DFT results

Q: What does PBE give for MgSnO3 (magnesium metastannate) in R3c, #161 (uniaxial strain ∥ [0001]: -3%)?
A: The volume is 11.6 Å³ per atom.

Task: estimate the EAM (force field) result for Pd2Co3 in I4/mmm.
Answer: volume 12.7 Å³ per atom

Task: estimate the PBE+D3(BJ) result for TiHf3S3Se5 in P3m1, #156.
Answer: volume 22.4 Å³ per atom

Q: What does PBE give for β-copper(II) pyrophosphate (pressure: 3 GPa) (remark: doubtful)?
A: The volume is 11.1 Å³ per atom.
When Cu2P2O7 (C2/m) at ambient pressure is measured, the volume is 10.91 Å³/atom (diffraction).

Task: estimate the PBE result for Sn6ZnFe2Ca2 in Cmcm, #63.
Answer: volume 24.2 Å³ per atom

Q: What does PET-MAD-S 1.6 (machine-learned potential) give for La2AlRuO6 in P4/mmm (at 6 GPa)?
A: The volume is 11.2 Å³ per atom.

Task: estimate the PBE+D3(BJ) result for Al4N2PAs in Imm2, #44.
Answer: volume 19.1 Å³ per atom

Q: What does PET-OMat-S (machine-learned potential) give for Mn2PCl in R-3m, #166 (pressure: 6 GPa)?
A: The volume is 14.1 Å³ per atom.

Task: estimate the PBEsol result for LiMg6GaO8 in P4/mmm.
Answer: volume 9.3 Å³ per atom

Q: What does SevenNet-l3i5 (machine-learned potential) give for ReTiSi in P-62m, #189 (uniaxial strain ∥ [0001]: +1%)?
A: The volume is 14.5 Å³ per atom.

Task: estimate the PBEsol result for Cs2LiYCl6 (cesium lithium yttrium chloride) in I4/mmm, #139.
Answer: volume 27.8 Å³ per atom
As measured, Cs2LiYCl6 (Fm-3m) has a volume of 28.82 Å³/atom (diffraction).

Q: What does PBEsol give for Ni (nickel)?
A: The volume is 10.4 Å³ per atom.
As measured, it has a volume of 10.94 Å³/atom (diffraction).

Q: What does PBEsol give for GaInZn3O6 in R3m, #160?
A: The volume is 11.8 Å³ per atom.

Task: estimate the PET-OMAD-S (machine-learned potential) result for Ta2NbMoP4 in P3m1 (+4.5% biaxial strain in the (0001) plane).
Answer: volume 15.9 Å³ per atom

Task: estimate the PET-OMat-S+D3(BJ) (machine-learned potential) result for Ge3S5Se in P3m1.
Answer: volume 20.2 Å³ per atom

Task: estimate the PBE result for Mo4ZrHfN6 in R3, #146.
Answer: volume 10.7 Å³ per atom